Task: estimate the rSCAN result for the (110) face of zinc-blende mercury selenide in F-43m, No. 216 (4.3 Å thin film).
Answer: ionization potential (IP) 5.63 eV
In the lab, HgSe (F-43m) shows an ionisation energy of 5.8 eV (photoelectric threshold).

Task: estimate the PBE result for NbMoCN in P3m1, No. 156.
Answer: density of states within about 0.4 eV of the Fermi energy 0.353 states/eV per atom

Task: estimate the PET-OMat-S (machine-learned potential) result for the (11-20) face of PtSeTe in P3m1, No. 156 (9.8 Å thin film).
Answer: specific surface energy 0.82 J m⁻²

Q: What does RPBE give for the Pb_In defect in InGa2N3 in P6_3mc, No. 186 (site fraction 1/6) (remark: doubtful)?
A: The total spin magnetic moment of the cell is 0.121 μB and the maximum local spin moment is 0.037 μB.

Q: What does PBEsol give for the (100) face of monoclinic InGaO3 (12.7 Å thin film)?
A: The computed direct band gap is 1.828 eV.
Experiment gives bulk InGaO3 (β-Ga2O3 type, C2/m) a band gap of 3.3 eV (approximate).

Q: What does PBE give for the Fe_Zn defect (site 2 of 4) in ordered Mg0.5Zn0.5O in Cm, No. 8 (12.5% Fe-doped)?
A: The unit cell dimension a is 21.67 angstrom, the b-axis lattice constant is 3.310 angstrom, the c is 5.693 angstrom, the avg. dopant–NN distance (4 neighbors) is 2.002 angstrom and the change in cell volume per atom is 0.241 %.

Task: estimate the HSE06@PBE result for the (100) face of LaBiOSe2 in P4/nmm, No. 129 (8.2 Å thin film).
Answer: ionization potential (IP) 5.55 eV

Q: What does PBEsol give for the (11-20) surface of ScAlN2 in R-3m (4.5 Å film)?
A: The specific surface energy is 3.12 J m⁻².

Task: estimate the PBEsol result for the Ga_Sn defect (site 1 of 3) in WSn3O8 in Pmmm, No. 47 (11.1% Ga-doped).
Answer: density of states within about 0.4 eV of the Fermi energy 0.230 states/eV per atom

Q: What does PBEsol give for the (100) face of TiMn2Sn in Ama2, No. 40 (8.8 Å thin film) (remark: doubtful)?
A: The magnetization M is 0.72 μB per atom.

Task: estimate the PBE result for the (11-20) face of In2Ga2AlP5 in R3m, No. 160 (6.0 Å thin film).
Answer: ionization potential (IP) 5.41 eV

Q: What does PBE give for a (010) film of BaSr (about 13 Å thick ({110} on the underlying cubic axes), with Ca for the outermost Ba)?
A: The electron work function is 2.51 eV.

Q: What does PBE give for Si5C3Ge2 in Cm, No. 8?
A: The unit cell dimension a is 11.17 angstrom, the b-axis lattice constant is 3.335 angstrom and the c is 8.600 angstrom.

Q: What does PBEsol give for rock-salt silver chloride in Fm-3m, No. 225?
A: The average ε∞ is 5.469, the directionally averaged long-wavelength refractive index is 2.339 and the ne − no is 0.000.
In experiments on AgCl (Fm-3m), the electronic permittivity is 4 (table mostly at 300 K) and the refractive index is 1.98 (approximate, over main infrared transmission range).

Task: estimate the PW91 result for the (11-20) surface of Zr2NC in R-3m (8.2 Å film).
Answer: electron work function 2.69 eV

Task: estimate the PBE+D3 result for the (010) face of calcium plumbate (Ca2PbO4) in Pbam, No. 55 (5.0 Å thin film).
Answer: computed energy band gap 1.69 eV
Measurements on bulk Ca2PbO4 (orthorhombic, Pbam) find a band gap of 2.94 eV (powder).

Q: What does PBEsol give for InAl2Sb2As in P3m1, No. 156?
A: The computed largest gap near EF is 0.222 eV and the computed occupied-unoccupied gap is 0.222 eV.

Task: estimate the optB86b-vdW result for the (10-10) face of Mg2SnS3 in P-3m1, No. 164 (9.8 Å thin film).
Answer: conduction band minimum below the vacuum level 3.47 eV

Q: What does SevenNet-l3i5 (machine-learned potential) give for the V_Ga[0] defect in GaNbC2 in P6_3mc, No. 186 (32 atoms per supercell, pure elements as reference)?
A: The defect formation energy is 3.60 eV.

Q: What does r2SCAN+D3(BJ) give for a two-dimensional structure of berndtite (tin disulfide) in P-3m1, No. 164 (layer count 4)?
A: The computed direct band gap is 2.020 eV.
In experiments on bulk SnS2 (CdI2 type (C6), P-3m1), the smallest direct gap is 2.88 eV (direct transition, optical absorption).

Q: What does PBE give for hafnon (hafnium silicate)?
A: The bulk modulus K is 218 GPa.

Q: What does PBE give for the Ga_Pb defect in vacancy-ordered double perovskite cesium hexachloroplumbate(IV) (site fraction 1/4)?
A: The total spin magnetic moment of the cell is 0.999 μB and the maximum local spin moment is 0.115 μB.

Q: What does r2SCAN give for Y4MgZnSe8 in F-43m, No. 216?
A: The me* is 0.27 m0.

Task: estimate the PBE result for the (11-20) surface of Na2HCl in R-3m (3.7 Å film).
Answer: conduction band minimum below the vacuum level 1.40 eV